DFT results

1. KLuTi2O6 (R-3): r2SCAN+U formation energy from the elements -3.27 eV atom⁻¹
2. LaBiO2Te (Pnma): r2SCAN+rVV10 magnetization M 0.00 μB/atom
3. Li5Fe2Si2O9 (P-1): r2SCAN+U ρ 3.96 g cm⁻³, energy relative to competing phases 102 meV per atom
4. IrSb2 (P21/c): r2SCAN+rVV10 calculated bandgap energy 0.59 eV; vs observed: band gap 0.98 eV (polycrystal, from high-temperature transport measurements)